First-principles data

Ba3Sr3La2In8 (I4/mmm) by DFT-r2SCAN => density of electronic states g(E) within roughly 0.4 eV on either side of the Fermi level 0.601 states/eV per atom
GaAlAsSb (Pmm2, orthorhombic) by MACE-MPA-0 (machine-learned potential) => ΔE_f -0.3 eV per atom
Bi₂O₂Te (I4/mmm, tetragonal), N_Te, 1 out of 5 by DFT-HSE06 (remark: doubtful: a missing or small moment may come from starting with too little spin, or none) => density of electronic states g(E) within roughly 0.4 eV on either side of the Fermi level 0.204 states/eV per atom
GaCuO2 (Cmcm) by SevenNet-l3i5 (machine-learned potential) => cell volume per atom 11 A^3/atom; vs experimental value: GaCuO2 (R-3m): volume = 11.32 Å³/atom (diffraction)
Zr4ZnInC2 (P-6m2) by DFT-HSE06 (remark: doubtful: it includes the strain energy of another functional's geometry) => ΔE_f -0.7 eV per atom
fluorite-type PtSn₂, In_Pt, 1 out of 8 by DFT-HSE06 (remark: doubtful) => substitution energy E_sub 3.0 eV
Mg₄YPt₅ (P4/mmm, tetragonal), v_Pt× (site 1 of 3), 40 atoms per supercell, pure elements as reference by DFT-r2SCAN => formation enthalpy 1.9 eV
Ba₂As (Fm-3m, cubic), (110)-oriented surface, thickness t = 16.4 Å by MACE-MPA-0 (machine-learned potential) => surface energy γ 0.3 J m-2
Co₄Fe₃Ni (P-4m2, tetragonal) by SOGGA => density of electronic states g(E) within roughly 0.4 eV on either side of the Fermi level 1.076 states/eV per atom, spin polarization near the Fermi level -41.41 %, largest local spin magnetic moment μ_spin 2.541 μB
CaZrO₃, (010) thin film, ≈10-Å-thick layer with the outermost Ca substituted by Sr, indices in the ordered crystal's lattice basis by DFT-PBEsol => theoretical band-gap energy 1.4 eV
Sn₂SiGeN₄ (Cm, monoclinic) by r2SCAN+D3(BJ) => mean high-frequency relative permittivity 9.048, polarization-averaged long-wavelength refractive index 3.008
NiAuIn₂ (P-3m1, trigonal), (10-10)-oriented surface, thickness t = 10.8 Å by DFT-r2SCAN => average nearest-neighbor distance 2.591 Å, film thickness (nucleus to nucleus) 9.208 Å, smallest interatomic separation 2.556 Å
IrAl3 (P63/mmc), Bi substituting for Ir, 5.56% Bi by DFT-r2SCAN => density of electronic states g(E) within roughly 0.4 eV on either side of the Fermi level 0.217 states/eV per atom
Np₂Pt₂In (P4/mbm, tetragonal) by DFT-PBEsol => ΔE_f -0.3 eV per atom
BaAl2S4 (I422), (100) surface, 3.8 Å film by DFT-HSE06 => theoretical smallest direct gap 3.964 eV; vs experimental value: bulk BaAl2S4 (cubic, Pa-3): band gap = 4.1 eV
Ru3PtAl4 (R-3m), (11-20) surface, 10.5 Å film by mBEEF (remark: doubtful: it includes the strain energy of another functional's geometry) => surface energy γ 2.5 J m-2
ScCu₂Al₃ (P6/mmm, hexagonal) by DFT-r2SCAN => lattice parameter along the a axis 5.203 Å, lattice parameter c 3.987 Å, volumetric mass density 4.494 g/cm^3, average nearest-neighbor distance 2.581 Å, average distance from Cu to its 6 nearest neighbors 2.496 Å
Ca₃Ni₂Ga₃ (P2₁/m, monoclinic), Sc_Ca (9-fold site), 1 out of 12 by WC => density of electronic states g(E) within roughly 0.4 eV on either side of the Fermi level 0.667 states/eV per atom
PdAu2In (I-4m2), neutral Pd-on-In antisite, 32-atom cell by DFT-r2SCAN => density of electronic states g(E) within roughly 0.4 eV on either side of the Fermi level 0.335 states/eV per atom
Re3As7 (Im-3m), Ge substituting for As (next to 1 As and 3 Re), 1 in 28 by OFR2 (remark: doubtful: it includes the strain energy of another functional's geometry) => substitution energy E_sub -0.6 eV
Ta₄Rh (I4/m, tetragonal), (110)-oriented surface, thickness t = 10.1 Å by r2SCAN+D3(BJ)-ATM => work function φ 4.0 eV
Ag₈In (I4/mmm, tetragonal), (001)-oriented surface, thickness t = 4.1 Å by DFT-r2SCAN (remark: doubtful: the k-mesh, or the interpolation on it, may be too coarse) => work function φ 4.3 eV
inverse spinel MgIn₂O₄ (Imma, orthorhombic), Pb_In (6-fold site), 1 out of 8 by DFT-PBEsol => substitution energy E_sub 2.4 eV
Zr₂PdNi₃Al₂ (P3m1, trigonal), Sn_Al (next to 3 Ni and 3 Pd), 1 out of 8 by DFT-HSE06 (remark: doubtful: it includes the strain energy of another functional's geometry) => substitution energy E_sub 0.4 eV